Simulation summary

When the (110) surface of Rb4HCl3 (P4/mmm) (6.5 Å film) is calculated with PBEsol, the calculated band gap is 3.0 eV.
When the (110) face of orthorhombic tridymite (O2Si) (#20) (film thickness 13.2 Å) is calculated with PBE, the calculated band gap is 1.6 eV. Experiment gives bulk O2Si (phase not stated) a band gap of 9.0 eV (indirect).
When orthorhombic ordered InAs0.5Sb0.5 (#31) is calculated with rev-vdW-DF2, the calculated band gap is 0.0 eV. When InAs0.5Sb0.5 (alloy, zinc blende, F-43m) is measured, the band gap is 0.11 eV (film, 5 K, magneto-infrared transmission).
We ran r2SCAN on a slab cut parallel to the (110) plane of Ni2Ta (thickness ~11 Å, Al replacing the outermost Ni atoms) and found that its calculated band gap is 0.0 eV.